Formula & Symmetry & System & lab value & Theory & Remark & Computed bandgap [eV] \\
\hline
orthorhombic Ca₂MoN₄Sr & #31 & at 4 GPa & - & DD-r2SCANH & - & 4.00 \\
triclinic O₆PdPtSe₂ & #2 & -1% uniaxial strain along [001] & - & hybrid DFT (HSE06) & - & 2.56 \\
triclinic Ag₃Cd₂CuGe₂S₂Te₆ & #1 & at 2 GPa & - & hybrid DFT (HSE06) & - & 0.83 \\
monoclinic ClO₃RbU & #11 & +1% uniaxial strain along [100] & - & DFT (r2SCAN) & - & 2.11 \\
orthorhombic Hf₃O₉Pb₂Sn & #65 & - & - & DFT-PBEsol & - & 2.10 \\
Fe3AlInSi3 & P-1 & - & - & PBEsol0 & doubtful & 1.47 \\
trigonal Al₂Ga₆S₃Se₅ & #156 & at 4 GPa & - & CAM-B3LYP & - & 4.14 \\
C4H7BrAtNS2 & Cc & - & - & SCAN0 & - & 4.29 \\
C6H22Br4N2Sn & P-1 & on the lattice of C6H22Cl4N2Sn & - & DSH & - & 6.81 \\
triclinic C₁₀H₁₂N₂O₈S₂ & #2 & at 2 GPa & - & r2SCANh & - & 4.79 \\
triclinic C₆H₁₁NO₅ & #1 & at 4 GPa & - & DD-PBE0 & - & 8.51 \\
cubic Fe₁₃Ge₃ & #221 & - & - & hybrid DFT (HSE06) & - & 0.00 \\
tetragonal Co₄Sc₂TiZr & #123 & +1.2% biaxial strain in the (100) plane & - & r2SCAN+rVV10 & doubtful & 0.00 \\
orthorhombic HfSi₄TiW₂ & #47 & - & - & AM05 & - & 0.00 \\
trigonal Hg₃PbSSe₃ & #156 & -3% biaxial strain in the (0001) plane & - & TPSS & doubtful: the gap is so narrow that the bands may be crossed or inverted & 0.07 \\
tetragonal Co₄Ti₅W & #123 & - & - & TPSS & - & 0.00 \\
Y2Ga4ScAlN8 & Amm2 & -1% uniaxial strain along [001] & - & DD-r2SCANH & - & 2.94 \\
alpha-Na₂O₄U & - & +4.5% shear strain between [100] and [010] & - & r2SCAN+D3(BJ)-ATM & - & 2.12 \\
orthorhombic ScSi₂ & #63 & - & - & hybrid DFT (HSE06) & - & 0.00 \\
rhombohedral Pb₃S₃SeSn & #160 & - & - & hybrid DFT (HSE06) & - & 0.55 \\
hexagonal PtS₂ & #186 & - & PtS2 (P-3m1): band gap = 0.7 eV (powder, quoted from Hulliger) & GW (G0W0 from HSE06) & - & 1.89 \\
hexagonal In₂N & #186 & on the lattice of Sc2N & - & DFT (r2SCAN) & - & 0.00 \\
triclinic C₁₆H₁₀O₄S₁₀ & #2 & at 2 GPa & - & HSE06+D3(BJ) & - & 1.27 \\
cubic AlNTi₃ & #221 & +1.5% biaxial strain in the (111) plane & - & mBJ & - & 0.00 \\
RhPdIn2 & P4/mmm & started as P4/mmm (form 1) & - & DFT (r2SCAN) & - & 0.00 \\
MoN & P63/mmc & -0.5% biaxial strain in the (11-20) plane & unstrained MoN (phase not stated): band gap = 0 eV (a metal, no gap) & hybrid DFT (HSE06) & - & 0.00 \\
triclinic C₈H₈OSe₂ & #2 & - & - & r2SCAN+D3(BJ) & - & 1.92 \\
rhombohedral AlAs₃Ga₃Sb & #160 & +2.4% biaxial strain in the (0001) plane & - & DFT (r2SCAN) & - & 0.19 \\
cubic Cd₆O₈Ti & #225 & at 6 GPa & - & hybrid DFT (HSE06) & - & 1.77 \\
triclinic As₂OSTa₂ & #2 & - & - & hybrid DFT (HSE06) & - & 0.00 \\
orthorhombic Al₂STe₂ & #44 & - & - & optB88-vdW & - & 2.30 \\
orthorhombic Cr₂N₅Nb₂Ta & #44 & - & - & HSE12 & - & 0.00 \\